At the r2SCAN+U level, Sr4Co4O9 [P2/m] shows an atomic volume of 14.3 Å3/atom. According to r2SCAN, HfMn3RuRh3 [R-3m] has a ΔH$_{f}$ of -0.54 eV/atom. At the LDA+U, by the generalised Bloch theorem level, Co$_{2}$MnO$_{4}$Zn [Pm] shows a generalized Bloch theorem (GBT) stabilization energy of a spin spiral with respect to the lowest-energy collinear configuration of 2.6 meV per magnetic atom and a spin-spiral period from the generalized Bloch theorem of 14.0 Å. At the r2SCANh level, Cl$_{4}$Na$_{2}$Zn [I-4] shows a calculated E$_{g}$ of 5.96 eV. At the HSE06 level, CaMgP$_{2}$Sr [Cmc2$_{1}$] shows an atomic volume of 25.2 Å3/atom. At the PBE level, InNa$_{3}$Rb$_{2}$S$_{4}$ [P4$_{2}$/mcm] shows a calculated minimum vertical gap between the valence and conduction bands of 2.12 eV. According to PBE, MnS$_{2}$ [P2$_{1}$/c] has an atomic volume of 13.7 Å3/atom. Experimentally, MnS2 (Pa-3) has a volume of 18.76 Å³/atom (diffraction). At the r2SCAN level, Hf$_{3}$N$_{4}$Nb$_{2}$ [R-3m] shows a total magnetic moment per atom of 0.00 μB/atom. According to HSE06, KMgAlH6 [P312] has an atomic volume of 13.2 Å3/atom. At the r2SCAN level, CsSbO3 [R-3] shows an atomic volume of 20.0 Å3/atom. At the r2SCAN+U, with Eu²⁺ and U = 5 eV level, B$_{2}$EuF$_{2}$O$_{3}$ [Pnc2] shows a lowest-lying empty 4f level position calculated with r2SCAN + Hubbard U of 13.4 eV and a r2SCAN+U energy of the highest occupied 4f state of 2.6 eV. According to r2SCAN, Li$_{6}$RbSe$_{3}$ [P-3m1] has a volumetric mass density of 2.56 g/cm³, an E$_{compound}$ − E$_{competing}$ phases of 51 meV/atom, a cohesion energy of 3.01 eV/atom and a D(E$_{F}$) of 0.08 per eV per atom. At the r2SCAN+U level, CoO$_{5}$SiSr [P-1] shows an atomic volume of 11.5 Å3/atom. At the PBE level, CoV$_{3}$Zr$_{2}$ [P6$_{3}$/mmc] shows a total magnetic moment per atom of 0.00 μB/atom. At the r2SCAN level, KSc(SO4)2 [C2/m] shows a total magnetic moment per atom of 0.00 μB/atom. At the r2SCAN+U level, Ti2O3 [C2/m] shows an atomic volume of 11.2 Å3/atom. Measurements on Ti2O3 (R-3c) find a volume of 10.53 Å³/atom (diffraction). At the r2SCAN+D4 level, SiCl3F [Pnma] shows a volumetric mass density of 1.90 g/cm³ and an E$_{compound}$ − E$_{competing}$ phases of 13 meV/atom. At the r2SCAN level, Eu2VO4 [I4/mmm] shows a largest atomic magnetic moment of 6.47 Bohr magnetons, a volume magnetization μ$_{0M}$ of 1.94 T, an absolute value of the spin polarization at E$_{F}$ of 100 % and an energy change from FM to the most stable non-FM ordering of 6 meV per magnetic atom. At the r2SCAN level, TaCoC [Pnma] shows a bulk modulus K of 285 GPa. According to PBEsol+DMFT at 600 K, Mg$_{2}$Ni$_{3}$O$_{6}$Zn [C2/m] (double counting: following, kelvin: 600) has a magnetic-ion PDOS normalized to the total DOS at the poorer DMFT gap edge (0 when the gap is absent or determined by a wide band) of 0.0 %. According to r2SCAN+rVV10, BiBrPbTe$_{2}$ [Pnma] has an atomic volume of 35.4 Å3/atom. At the PBE level, AlNi$_{4}$Ti$_{3}$ [Im-3m] shows a total magnetic moment per atom of 0.00 μB/atom. According to r2SCAN+U, CsFeO2 [Cc] has a volumetric mass density of 4.95 g/cm³. According to r2SCAN, CaRhIrAs2 [I-4m2] has an atomic volume of 18.8 Å3/atom. At the r2SCAN level, B$_{2}$VW [Amm2] shows an atomic volume of 9.7 Å3/atom. At the r2SCAN+rVV10 level, AlGa$_{2}$GdNiZn [Cmcm] shows a bulk modulus K of 101 GPa. According to HSE06, HfNa$_{2}$O$_{8}$PbSi$_{2}$ [P-3m1] has a total magnetic moment per atom of 0.00 μB/atom. According to r2SCAN, Au$_{2}$Hg$_{3}$S$_{4}$ [I222] has a ΔH$_{f}$ of -0.18 eV/atom. At the PBE level, spinel LiS$_{4}$Ti$_{2}$ shows a ΔH$_{f}$ of -1.38 eV/atom. According to PBE, NaSbSr [P-62m] has a calculated E$_{g}$ of 0.95 eV. At the PBE level, Ni$_{2}$O$_{6}$Te [P312] shows a calculated E$_{g}$ of 0.54 eV. At the r2SCAN level, kalininite (Cr$_{2}$S$_{4}$Zn) shows a total magnetic moment per atom of 0.86 μB/atom. Measurements on it find a saturation moment per atom of 0.8571 μB (single crystal, in a saturating field, 1.5 K, pulsed-field magnetisation).